{"formula": "Sr2GdMoO6", "sg": "P21/c, monoclinic", "xc": "r2SCAN+U", "maximum atomic magnetic moment μ_max [μB]": 6.83, "volume magnetization μ0M [T]": 0.00, "energy change from FM to the most stable non-FM ordering [meV per magnetic atom]": -5}
{"formula": "Na6Sr18MgRu5O36", "sg": "P-3, trigonal", "xc": "r2SCAN", "remark": "the magnetic order is undecided", "maximum atomic magnetic moment μ_max [μB]": 1.47, "volume magnetization μ0M [T]": 0.15, "modulus of the electron spin polarization P(EF) [%]": 100}
{"formula": "Ba2V3O9", "sg": "P21, monoclinic", "xc": "HSE06", "maximum atomic magnetic moment μ_max [μB]": 0.70, "volume magnetization μ0M [T]": 0.00, "energy change from FM to the most stable non-FM ordering [meV per magnetic atom]": -2}
{"formula": "spinel CoRh2O4", "xc": "r2SCAN+U", "maximum atomic magnetic moment μ_max [μB]": 2.48, "volume magnetization μ0M [T]": 0.00, "energy change from FM to the most stable non-FM ordering [meV per magnetic atom]": -6, "experiment": "ordered moment = 3.11 μB (cubic spinel, for Co, 4 K, neutron powder diffraction)"}
{"formula": "Fe2Cu2Ga", "sg": "R-3m, rhombohedral", "xc": "r2SCAN", "maximum atomic magnetic moment μ_max [μB]": 2.79, "volume magnetization μ0M [T]": 1.04, "modulus of the electron spin polarization P(EF) [%]": 1, "energy change from FM to the most stable non-FM ordering [meV per magnetic atom]": 13}
{"formula": "RhSi15C16", "sg": "Cm", "xc": "r2SCAN", "maximum atomic magnetic moment μ_max [μB]": 0.29, "volume magnetization μ0M [T]": 0.00, "energy change from FM to the most stable non-FM ordering [meV per magnetic atom]": -3}
{"formula": "MgAlCrO4 spinel", "sg": "Imma, orthorhombic", "xc": "r2SCAN", "maximum atomic magnetic moment μ_max [μB]": 2.41, "volume magnetization μ0M [T]": 0.00, "energy change from FM to the most stable non-FM ordering [meV per magnetic atom]": -23}
{"formula": "Ti3PdO", "sg": "I4/mcm, tetragonal", "xc": "r2SCAN", "remark": "the magnetic order is undecided", "maximum atomic magnetic moment μ_max [μB]": 0.39, "volume magnetization μ0M [T]": 0.23, "modulus of the electron spin polarization P(EF) [%]": 18, "energy change from FM to the most stable non-FM ordering [meV per magnetic atom]": 4}